hybrid DFT (HSE06) predicts that NbMoAs4 (P2/m) has a mean density of states in a window of roughly ±0.4 eV centred on E_F of 0.240 states/eV per atom.
hybrid DFT (HSE06) predicts that SC16 GaAs (+2% uniaxial deformation along [110], cell otherwise fixed) has an energy difference ΔE with respect to the unstrained lattice of 3.359 meV/atom and a uniaxial normal stress (compression negative) of 2.522 GPa.
WC gives RbMnSb (P4/nmm) (remark: not the ground state) a cell volume per atom of 30.4 Å3/atom. Measurements on it find a volume of 31.60 Å³/atom (diffraction).
hybrid DFT (HSE06) gives Ag2AlH5 (P4/mmm) a m_e* of 0.47 m_e.
OFR2 gives TiCo4Pt (F-43m) (remark: doubtful: it includes the strain energy of another functional's geometry) a formation energy from the elements of -0.29 eV/atom.
WC predicts that V4CrFe3 (P4/mmm) has a mean density of states in a window of roughly ±0.2 eV centred on E_F of 1.089 states/eV per atom, a spin polarisation near the Fermi level of 50.51 % and a maximum site-projected spin moment of 0.864 μ_B.
HSE03 gives Zr3Ru3Si2Ge (P-62m) (P-62m ordered phase, 50% dissimilar pairs) a mean density of states in a window of roughly ±0.4 eV centred on E_F of 0.369 states/eV per atom.
r2SCAN-L gives Pb4Cd2Te5Se (C2/m) (under biaxial strain of -3% in the (001) plane) a calculated lowest direct bandgap of 0.518 eV.
DFT (r2SCAN) predicts that CrBrI2 (Amm2) (remark: not the ground state; doubtful: it includes the strain energy of another functional's geometry) has a formation energy from the elements of -0.92 eV/atom.
PET-OMat-S (machine-learned potential) predicts that NiAs-type MgSe (P63/mmc) has a Voigt–Reuss–Hill shear modulus of 31.03 GPa, a Young's modulus E in the Hill approximation of 79.50 GPa, a C11 of 105.7 GPa, a C12 of 43.36 GPa, a C13 of 29.42 GPa and a C33 of 129.0 GPa.
SevenNet-l3i5 (machine-learned potential) predicts that BaSr4Y4 (I4/mmm) has a lowest Γ-point phonon frequency excluding acoustic modes (imaginary reported as negative) of 47.00 1/cm.
DFT (r2SCAN) gives Y8Pd (P-62m) (under biaxial strain of -2.4% in the (0001) plane) a lattice strain Δd/d_0 of the (0001) planes of 1.922 %.